Simulation summary

| Crystal | Space group | System | Theory | Remark | Result | expt. |
|---|---|---|---|---|---|---|
| LiAuO2 | C2/m, no. 12 | - | PBEsol | - | median optical excitation energy 5.234 eV | - |
| CaGaGeH | P3m1 | - | r²SCAN | - | ΔH_f -0.53 eV per atom | - |
| cobalt metal | Pm-3n, no. 223 | - | r²SCAN | without LO-TO splitting | highest Γ-point phonon frequency 379 cm⁻¹ | - |
| wurtzite zinc monosulfide | P63mc, no. 186 | -1.2% uniaxial strain along [11-20] | WC | - | theoretical minimum direct band gap 2.013 eV | unstrained ZnS (2H, P63mc): band gap 3.91 eV (2 K, gap at Gamma) |
| YSI | Pmmn, no. 59 | - | rVV10 | - | theoretical E_gap 2.36 eV | - |
| HgZn3Se3Te | P3m1 | - | PBEsol | without LO-TO splitting | highest Γ-point phonon frequency 221 cm⁻¹ | - |
| Ti2TaSn | Fm-3m, no. 225 | - | PBEsol | - | theoretical E_gap 0.00 eV | - |
| Ir5Al4Ge | P4/mmm, no. 123 | +2% uniaxial strain along [110], other dimensions held | v2-sregTM | doubtful | DOS near E_F (about ±0.2 eV) 0.334 states/eV per atom | - |
| GaBrI2 | P-1, no. 2 | at 8 GPa | r2SCAN+D3(BJ) | without LO-TO splitting | highest Γ-point phonon frequency 300 cm⁻¹ | - |
| MgCd2Te3 | Pm, no. 6 | - | MACE-MPA-0 (machine-learned potential) | - | V/N 36.2 Å³ per atom | - |
| Mg2CdZnO4 | P-4m2 | - | DD-RSH-CAM+SOC | - | theoretical minimum direct band gap 4.450 eV | - |
| BeZn5Te6 | P3m1, no. 156 | - | r2SCANh | - | theoretical minimum direct band gap 2.565 eV | - |
| Ga2B3As3Sb2 | Imm2 | - | PET-MAD-S 1.6 (machine-learned potential) | - | softest optical mode frequency at q = 0 (negative if unstable) 65.08 cm⁻¹ | - |
| W2NiB2 | Immm | - | LDA | - | DOS near E_F (about ±0.2 eV) 0.299 states/eV per atom | - |
| Sc2ZrAgCu2Al3 | Amm2, no. 38 | - | r²SCAN | - | ΔH_f -0.43 eV per atom | - |
| Cs2NaAlF6 | Fm-3m, no. 225 | - | PBEsol | - | V/N 15.8 Å³ per atom | Cs2NaAlF6 (R-3m): volume 16.42 Å³/atom (diffraction) |